LAK predicts that GeO2Pb (P4mm, no. 99) (remark: doubtful: it includes the strain energy of another functional's geometry) has a formation enthalpy of -1.3 eV per atom.

GGA-PBE gives InNiSb (Pna2_1, no. 33) a formation enthalpy of -0.1 eV per atom.

DFT-LDA predicts that VS2 (P-3m1) (remark: doubtful: it includes the strain energy of another functional's geometry) has a formation enthalpy of -1.1 eV per atom.

revPBE predicts that ZrTiSi4 (F222) (remark: doubtful: it includes the strain energy of another functional's geometry) has a formation enthalpy of -0.5 eV per atom.

WC predicts that Pb4Se5Sn (I4/mmm, no. 139) (remark: doubtful: it includes the strain energy of another functional's geometry) has a formation enthalpy of -0.6 eV per atom.

rSCAN gives Ge2V2Te5 (P-3m1) (remark: doubtful: it includes the strain energy of another functional's geometry) a formation enthalpy of -0.2 eV per atom.

r2SCAN meta-GGA gives BiKO2 (R-3m, no. 166) a formation enthalpy of -1.4 eV per atom.

r2SCAN meta-GGA gives HfRuSi (P-62m, no. 189) a formation enthalpy of -1.0 eV per atom.

r2SCAN meta-GGA gives GeO4Sn (Imm2, no. 44) a formation enthalpy of -1.8 eV per atom.

GGA-PBEsol gives BaFe2O6Zr (P4/mmm, no. 123) (remark: doubtful) a formation enthalpy of -2.1 eV per atom.

r2SCAN meta-GGA predicts that BaNbO6SrTi (Pmmm, no. 47) has a formation enthalpy of -3.3 eV per atom.

MACE-MPA-0 (machine-learned potential) gives Si4TiW2Zr (Pm, no. 6) (remark: doubtful: it relaxed to a cell whose proportions differ from the given one's by over 8%) a formation enthalpy of -0.4 eV per atom.

TPSS predicts that cubic perovskite strontium hafnate has a formation enthalpy of -3.4 eV per atom. Experiment gives SrHfO3 (Pnma) a formation enthalpy of -1784 kJ/mol (298 K, Kubaschewski's thermochemical tables).

PET-OMat-S (machine-learned potential) gives Cd2HgSeTe2 (I-4m2, no. 119) a formation enthalpy of -0.4 eV per atom.

PBE+U predicts that Ca3Fe2O6 (I4/mmm, no. 139) has a formation enthalpy of -2.6 eV per atom.

MACE-MPA-0 (machine-learned potential) predicts that As4GaSb3 (R3m, no. 160) has a formation enthalpy of 0.0 eV per atom.

GGA-PBE predicts that Cu6GeSn (Pmm2, no. 25) (remark: doubtful: it includes the strain energy of another functional's geometry) has a formation enthalpy of 0.0 eV per atom.

GGA-PBEsol gives MgPb2Se2Te (Imm2, no. 44) a formation enthalpy of -0.6 eV per atom.

MS2 predicts that BaHg (Pm-3m, no. 221) (remark: doubtful: it includes the strain energy of another functional's geometry) has a formation enthalpy of -0.5 eV per atom.

GGA-PBE gives AlO6Sc3 (Cm, no. 8) (remark: doubtful: it includes the strain energy of another functional's geometry) a formation enthalpy of -3.3 eV per atom.

SevenNet-l3i5 (machine-learned potential) predicts that AsMg14Si (Amm2, no. 38) has a formation enthalpy of 0.0 eV per atom.

GGA-PBEsol gives PdPtSi2 (P2_1/m, no. 11) (remark: doubtful: it includes the strain energy of another functional's geometry) a formation enthalpy of -0.7 eV per atom.

PW91 gives Bi2LiO6Rb (R3, no. 146) (remark: doubtful: it includes the strain energy of another functional's geometry) a formation enthalpy of -1.1 eV per atom.

rVV10 predicts that a 2D sheet of cobalt dichloride has a formation enthalpy of -0.7 eV per atom.